Zn8CuNi9RbTe2 [No. 119] by DFT (r2SCAN) => volume 14.8 Å³/atom
In2Ni9Pr [No. 127] by DFT (r2SCAN) => volume 13.7 Å³/atom
PtNiSi4 [No. 123] by DFT (r2SCAN) => volume 14.5 Å³/atom
KBa3(CN2)(N3)F4 [Cmme] by r²SCAN+rVV10 => volume 17.6 Å³/atom
Zr2Sc4YCsN8 [No. 194] by DFT (r2SCAN) => volume 13.3 Å³/atom
Cd2NF [No. 141] by r²SCAN+rVV10 => volume 14.2 Å³/atom
V4BeCa7O12 [No. 156] by hybrid DFT (HSE06) => volume 12.1 Å³/atom
FrRb11(OCN)11(SCN) [P1] by r²SCANh => volume 19.0 Å³/atom
beryllium silicon nitride (BeSiN2) [No. 33] by DFT (r2SCAN) => volume 8.5 Å³/atom
OsSb2Se [No. 14] by DFT (PBEsol) => volume 23.4 Å³/atom
Na2CaAl2SiO12P2 [No. 73] by DFT (r2SCAN) => volume 10.0 Å³/atom
Ga2SiO5 [No. 12] by hybrid DFT (HSE06) => volume 12.0 Å³/atom
Na2AsSe2S [No. 12] by r²SCAN+rVV10 => volume 25.5 Å³/atom
Co3FeMn4 [No. 71] by DFT (r2SCAN) => volume 12.1 Å³/atom
InPd2Li2 [No. 164] by r²SCAN+rVV10 => volume 18.1 Å³/atom
Re3I5Cl4 [No. 11] by DFT (r2SCAN) => volume 36.1 Å³/atom
W3TaB4 [No. 8] by DFT (r2SCAN) => volume 10.5 Å³/atom
Al8IrNi8Si2 [No. 160] by DFT (r2SCAN) => volume 12.3 Å³/atom
tungstic oxide (WO3) [No. 31] by r²SCAN+U => volume 15.1 Å³/atom; vs lab value: WO3 (P21/c): volume = 13.22 Å³/atom (diffraction)
In16PbSe7S16 [No. 5] by hybrid DFT (HSE06) => volume 31.6 Å³/atom
Cu2HgSiSeS3 [Cm] by DFT (r2SCAN) => volume 20.0 Å³/atom
N3H12MgZn4In2F15 [No. 5] by DFT (r2SCAN) => volume 9.3 Å³/atom
CaY6ZrCON6 [P4/mmm] by r²SCAN+rVV10 => volume 14.3 Å³/atom
Hf2SbN [No. 194] by DFT (r2SCAN) => volume 16.8 Å³/atom